First-principles data

We ran HSE06 on the (100) surface of Ba2CuGe2O7 in P-421m (8.5 Å film) and found that its ionization energy is 5.0 eV.

We ran BEEF-vdW on neutral Nb_Fe in NbFe2 in Fd-3m, #227 (supercell size: 24 atoms) and found that its density of states within about 0.4 eV of the Fermi level is 1.333 states/eV per atom, its spin polarisation near the Fermi level is -3.70 %, its net spin moment of the cell is 21.2 μB and its largest spin moment on one atom is 1.755 μB.

When Ca_Ta (site 2 of 2) in SrTa4O11 in P6322, #182 (1 out of 8) is calculated with sX-LDA, the computed widest gap near the Fermi level is 1.196 eV, the computed gap between filled and empty levels is 0.245 eV, the net spin moment of the cell is 3 μB and the largest spin moment on one atom is 0.563 μB.

We ran DD-r2SCANH on As_O (site 4 of 4) in La3InO6 in Cmc21, #36 (1 out of 24) and found that its computed widest gap near the Fermi level is 2.539 eV, its computed gap between filled and empty levels is 2.539 eV, its net spin moment of the cell is 1 μB and its largest spin moment on one atom is 0.484 μB.

We ran vdW-DF3-opt1 on neutral Va_In in ordered In0.4Ga0.6P in I-4m2, #119 (30-atom host supercell, chemical potentials taken from the elemental phases) (remark: doubtful: it includes the strain energy of another functional's geometry) and found that its formation energy is 3.6 eV.

We ran PBEsol on RuRh5Al6 in Immm, #71 and found that its volume is 13 Å³/atom.

We ran r²SCAN on the (100) surface of BaZrN2 in P4/nmm (6.2 Å film) and found that its surface energy is 1.2 J/m2.

We ran AM05 on neutral Va_Pd (site 2 of 5) in HfPd14Ag in P4/mmm, #123 (32-atom host supercell, chemical potentials taken from the elemental phases) (remark: doubtful: it includes the strain energy of another functional's geometry) and found that its formation energy is 1.5 eV.

When Mn_W (site 3 of 3) in ordered W0.875Mo0.125 in P-4m2, #115 (with 14.3% manganese) is calculated with rev-vdW-DF2, the density of states within about 0.4 eV of the Fermi level is 0.661 states/eV per atom, the spin polarisation near the Fermi level is 11.40 %, the net spin moment of the cell is 0.909 μB and the largest spin moment on one atom is 1.009 μB.

When FrRbK2Br2Cl2 in P2/m is calculated with PBEsol, the bulk modulus is 15 GPa.

When a thin (001)-oriented layer of AuAgIn (~9 Å thick, outermost Au replaced by Sn) is calculated with HSE06, the computed band gap is 0.0 eV.

We ran HSE12 on Cl_O (2-fold site) in Rb3NaW2O8 in P-3m1, #164 (1 out of 24) and found that its computed widest gap near the Fermi level is 3.165 eV, its computed gap between filled and empty levels is 2.843 eV and its net spin moment of the cell is 1 μB.

When a thin (10-10)-oriented layer of Mg3Y2Au4 (around 8 Å in thickness, indices relative to the ordered structure's axes, outermost Au exchanged for Pd) is calculated with HSE12, the density of states within about 0.2 eV of the Fermi level is 0.393 states/eV per atom.

We ran PBEsol+DMFT on neutral I_i in SrFeO6I in P312, #149 (supercell size: 27 atoms) (remark: not the ground state) and found that its largest lasting moment of a d shell in the paramagnet is 4.723 μB and its largest instantaneous moment of a d shell is 4.750 μB.

We ran PET-OMat-S (machine-learned potential) on TaCo4 in I4/m, #87 and found that its volume is 12 Å³/atom.

When Cs2PbGeSb2 in Cm, #8 is calculated with HSE06, the volume is 40 Å³/atom.

When Heusler MnCo2Si in Fm-3m, #225 is calculated with LDA, the density of states within about 0.4 eV of the Fermi level is 0.491 states/eV per atom, the spin polarisation near the Fermi level is 29.76 % and the largest spin moment on one atom is 2.966 μB. Experimentally, it has an ordered moment of 3.6 μB (L21, for Mn).

We ran r²SCAN on a (001)-oriented Ba4PdAu surface in C2/c, #15 (thickness t = 9.5 Å) and found that its surface energy is 0.3 J/m2.

When a free-standing 2D crystal of In8TeS2Se5 in Pm, #6 (2 ML) is calculated with rVV10, the cleavage energy is 0.3 J/m2.

We ran r2SCAN+SOC on La5Sb3Br in P63/mcm, #193 and found that its density of states within about 0.4 eV of the Fermi level is 0.728 states/eV per atom.

We ran PET-MAD-S 1.6 (machine-learned potential) on RbTlIn2I2Cl2 in P2/m, #10 and found that its formation energy is -1.1 eV/atom.

We ran LDA on CsMnF4 in P4/n and found that its largest spin moment on one atom is 3.868 μB. In the lab, CsMnF4 (P4/n) shows an ordered moment of 4 μB (for Mn, 2.2 K, neutron powder diffraction).

We ran mBEEF on Mg2NiAg in P4/mmm, #123 and found that its computed band gap is 0.0 eV.

When a free-standing 2D crystal of Bi2Te3-type indium(III) telluride (3 ML) is calculated with optB88-vdW, the cleavage energy is 0.4 J/m2.